Calculated properties

Task: estimate the PBE+rVV10L result for TiSnS4 (C2/m).
Answer: density of electronic states g(E) within roughly 0.2 eV on either side of the Fermi level 0.171 states/eV per atom

Task: estimate the PET-OMat-S (machine-learned potential) result for beta-Co.
Answer: G_VRH 97.32 GPa, E_Hill 244.9 GPa, second-order elastic constant C11 240.7 GPa, second-order elastic constant C12 132.7 GPa, second-order elastic constant C44 144.3 GPa and VRH Poisson's ratio 0.258
In the lab, Co (Fm-3m) shows a Young's modulus of 199.7 GPa (β (fcc), 298 K), a C11 of 225 GPa (298 K), a C12 of 160 GPa (298 K), a C44 of 92 GPa (298 K) and a Poisson's ratio of 0.337 (β (fcc), 298 K). In the lab, Co (P63/mmc) shows a shear modulus of 75 GPa.

Task: estimate the WC result for Si7Ge (P-43m) (remark: doubtful: it includes the strain energy of another functional's geometry).
Answer: ΔH_mix from the Fd-3m end members Ge and Si 5.222 meV/atom

Task: estimate the SCAN result for In3NPSb (P3m1).
Answer: density of electronic states g(E) within roughly 0.4 eV on either side of the Fermi level 0.194 states/eV per atom